Computed values

We ran r2SCAN on Se replacing Te (SeTe) (8-fold site) in Y7Co2Te2 (Imm2) (1/6 substitution) and found that its a-axis length is 3.858 Å, its unit-cell edge length b is 15.59 Å, its lattice parameter c is 9.514 Å, its average distance from the dopant site to its 8 nearest neighbors is 3.118 Å and its atomic volume change ΔΩ/Ω0 is -1.173 %.
We ran r2SCAN on Ti6Bi2As (P31m) and found that its a-axis length is 7.269 Å and its lattice parameter c is 3.677 Å.
We ran r2SCAN on Ni replacing Cu (NiCu) (9-fold site) in KCu3Se2 (C2/m) (1/18 substitution) and found that its a-axis length is 15.09 Å, its unit-cell edge length b is 4.002 Å, its lattice parameter c is 8.411 Å, its average distance from the dopant site to its 9 nearest neighbors is 2.638 Å and its atomic volume change ΔΩ/Ω0 is -0.274 %.
When Nb substituting for Zr (site 2 of 2) in HfZr4N5 (I4/mmm) (25% Nb) is calculated with r2SCAN, the a-axis length is 3.203 Å, the lattice parameter c is 22.80 Å, the average distance from the dopant site to its 6 nearest neighbors is 2.271 Å and the atomic volume change ΔΩ/Ω0 is -2.166 %.
When Re substituting for Te in alpha-TeO2 (P41212) (1 in 8) is calculated with r2SCAN, the a-axis length is 4.916 Å, the lattice parameter c is 7.201 Å, the average distance from the dopant site to its 4 nearest neighbors is 1.998 Å and the atomic volume change ΔΩ/Ω0 is -3.705 %.
We ran r2SCAN on La5Ag2Zn (I4/mcm) and found that its a-axis length is 8.657 Å and its lattice parameter c is 12.47 Å.
Measurements on As2S3 (P-1) find a = 5.758, b = 8.717, c = 10.268 Å (single crystal, single-crystal X-ray diffraction, on the paper's own axes). We ran rVV10 on anorpiment (arsenic(III) sulfide) (P-1) and found that its a-axis length is 5.894 Å, its unit-cell edge length b is 8.786 Å and its lattice parameter c is 10.17 Å.
When In replacing Pb (InPb) (next to 3 S and 3 Te) in Pb7S2Te5 (P-1) (1/14 substitution) is calculated with r2SCAN, the a-axis length is 4.492 Å, the unit-cell edge length b is 10.05 Å, the lattice parameter c is 11.00 Å, the average distance from the dopant site to its 6 nearest neighbors is 3.037 Å and the atomic volume change ΔΩ/Ω0 is -0.968 %.
When Mg5La2Sc (I4/mmm) is calculated with r2SCAN, the a-axis length is 5.094 Å, the lattice parameter c is 16.50 Å, the density is 3.445 g/cm3, the average nearest-neighbor distance ⟨dNN⟩ is 3.167 Å and the shortest nearest-neighbor distance is 3.096 Å.
When Co substituting for Si (site 3 of 3) in HP2-SiS2 (P21/c) (1 in 12) is calculated with HSE06, the a-axis length is 7.497 Å, the unit-cell edge length b is 7.656 Å, the lattice parameter c is 15.26 Å, the average distance from the dopant site to its 4 nearest neighbors is 2.207 Å and the atomic volume change ΔΩ/Ω0 is 2.501 %.
We ran r2SCAN on Mo2P3As (Cm) and found that its a-axis length is 11.36 Å, its unit-cell edge length b is 3.182 Å, its lattice parameter c is 5.079 Å, its density is 6.507 g/cm3, its average nearest-neighbor distance ⟨dNN⟩ is 2.307 Å and its β angle of the conventional unit cell is 90.80 °.
As measured, V3B2 (P4/mbm) has a = 5.746, c = 3.032 Å. We ran r2SCAN on V3B2 (P4/mbm) and found that its a-axis length is 5.701 Å and its lattice parameter c is 3.007 Å.